Crystal; Space group; Method; Theoretical smallest direct gap [eV]; observed
MgCr₂O₄; Fd-3m, #227; hybrid DFT (HSE06); 4.75; MgCr2O4 (Fd-3m): band gap 3.47 eV (nanostructure, UV-vis absorbance)